Simulation summary

With DFT-PBEsol, we obtain for alpha-Pt₂Si (+0.75% uniaxial strain along [100]) a volume of 15 Å³/atom. Experiment gives unstrained Pt2Si (I4/mmm) a volume of 15.49 Å³/atom (diffraction).
Calculations on B2 CoAl with DFT-PBEsol yield a volume of 11 Å³/atom.
With DFT-PBEsol, we obtain for rhombohedral InBNSb (space group R3m) a volume of 17 Å³/atom.
With vdW-DF, we obtain for cubic ordered Al₀.₂₅Ga₀.₇₅N (space group P4̄3m) a volume of 12 Å³/atom.
Calculations on omeiite (OsAs₂) (space group Pnnm) with PET-OMAD-S (machine-learned potential) yield a volume of 17 Å³/atom. As measured, OsAs2 (Pnnm) has a volume of 16.82 Å³/atom (diffraction).
With DFT (LDA), we obtain for breithauptite (NiSb) (space group P6₃/mmc) (+1.5% uniaxial strain along [0001]) a volume of 16 Å³/atom. Experiment gives unstrained NiSb (P63/mmc) a volume of 17.28 Å³/atom (diffraction).
With DFT-PBEsol, we obtain for rutile OsO₂ a volume of 11 Å³/atom. As measured, OsO2 (P42/mnm) has a volume of 10.75 Å³/atom (diffraction).
With DFT-r2SCAN, we obtain for trigonal Pb₂CdSTe₂ (space group P3̄m1) a volume of 30 Å³/atom.
Calculations on antifluorite Na₂Se (at 0.5 GPa) with MACE-MPA-0 (machine-learned potential) yield a volume of 26 Å³/atom. As measured, Na2Se (Fm-3m) at ambient pressure has a volume of 26.31 Å³/atom (diffraction).
Calculations on tetragonal BeZnS₂ (space group P4̄m2) (-2.4% uniaxial strain along [001]) with SCAN yield a volume of 17 Å³/atom.
With PET-MAD-S 1.6 (machine-learned potential), we obtain for rhombohedral ordered Ga₀.₅Al₀.₅N (space group R3m) (at 1.5 GPa) a volume of 11 Å³/atom.
Calculations on antifluorite Mg₂Si (-3% uniaxial strain along [001]) with r²SCAN+rVV10 yield a volume of 21 Å³/atom. Experimentally, unstrained Mg2Si (Fm-3m) has a volume of 21.22 Å³/atom (diffraction).
With SevenNet-l3i5 (machine-learned potential), we obtain for tetragonal NiAl₅ (space group P4/mmm) a volume of 15 Å³/atom.
With rigid-ion Morse (force field), we obtain for spinel Mg₂SiO₄ (at 2.5 GPa) a volume of 10 Å³/atom. In experiments on Mg2SiO4 (Fd-3m) at ambient pressure, the volume is 9.36 Å³/atom (diffraction).
Calculations on trigonal ordered Sc₀.₅Ga₀.₅N (space group P3m1) with DFT-r2SCAN yield a volume of 13 Å³/atom.
With DFT (LDA), we obtain for cubic Mg₃NF₃ (space group Pm3̄m) (-1.2% biaxial strain in the (111) plane) a volume of 10 Å³/atom. In the lab, unstrained Mg3NF3 (Pm-3m) shows a volume of 10.71 Å³/atom (diffraction).